First-principles data

1. AuTiZr₂ (space group P4/mmm, no. 123), +1.6% biaxial strain in the (100) plane, other dimensions held: r²SCAN-L electronic DOS in a window of about ±0.2 eV centered on the Fermi energy 0.948 states/eV per atom, mean Fermi speed 2.355 10⁵ m/s, E_strain 7.198 meV/atom, mean in-plane stress σ∥ (positive = tensile) 4.005 GPa
2. BaCN2 (space group R-3m): GGA-PBEsol G_Hill 8.96 GPa, isotropic Young's modulus in the Voigt–Reuss–Hill (VRH) scheme 25.43 GPa, elastic stiffness coefficient c11 73.15 GPa, elastic stiffness coefficient c12 36.07 GPa, elastic stiffness coefficient c13 41.32 GPa
3. Ti₃S₃Se₂Te (space group R3, no. 146), +2.4% uniaxial strain along [0001]: AM05 calculated bandgap energy 0.00 eV
4. NiPtIrSi₃ (space group R3m, no. 160): PET-OMat-S (machine-learned potential) ΔHf -0.42 eV/atom
5. wurtzite-stannite Cu₂MgSiSe₄, -2.4% uniaxial strain along [010]: HISS+SOC calculated bandgap energy 2.58 eV
6. Sn₄Ge₂SeS₅ (space group Cm, no. 8): GGA-PBEsol volume per atom 22.7 A^3/atom
7. ordered Cd₀.₆Hg₀.₄S (space group I4̄m2, no. 119): Stillinger-Weber (force field) (remark: without LO-TO splitting) maximum zone-center phonon frequency (no LO-TO splitting) 379 cm⁻¹
8. GaTi₂B₆ (space group R3̄m, no. 166): GGA-PBEsol elastic stiffness coefficient c33 387.8 GPa, elastic stiffness coefficient c44 151.8 GPa, Poisson's ratio (Hill) 0.199, speed of sound (longitudinal, polycrystalline) 9.648 km/s, polycrystalline transverse sound velocity 5.916 km/s, Debye temperature from elastic wave velocities 949.1 K
9. BaRa₃O₄ (space group Cmmm, no. 65): r²SCAN softest optical mode frequency at q = 0 (negative if unstable) 40.61 cm⁻¹, average ε∞ 3.926, isotropically averaged refractive index n(λ → ∞) 1.982
10. Ti4S2Se5Te (space group P3m1): r²SCAN+rVV10 ΔHf -1.32 eV/atom
11. sodium nickel oxide (NaNiO₂) (space group P2₁/c, no. 14): r²SCAN+rVV10 maximum atom-resolved spin moment 0.863 μB; vs lab value: NaNiO2 (monoclinic Jahn-Teller distorted layered structure, C2/m): ordered moment 1 μB (powder, for Ni, neutron diffraction)
12. AlCd₂NO₂ (space group Cmc2₁, no. 36): r²SCAN+D3(BJ) ΔHf -1.43 eV/atom
13. Li₂NaF₃ (space group I4/mmm, no. 139): DD-r²SCANH calculated Eg^dir 12.43 eV
14. PtW₃Hf₂ (space group R3̄m, no. 166): HSE elastic stiffness coefficient c33 420.6 GPa, elastic stiffness coefficient c44 74.24 GPa, Poisson's ratio (Hill) 0.325, speed of sound (longitudinal, polycrystalline) 4.578 km/s, polycrystalline transverse sound velocity 2.329 km/s, Debye temperature from elastic wave velocities 297.6 K
15. Al₄FeMn₃ (space group P4/mmm, no. 123): GGA-PBEsol net magnetization 0.75 μB per atom
16. SnCo₂Y (space group Fm3̄m, no. 225): GGA-PBEsol volume per atom 15.9 A^3/atom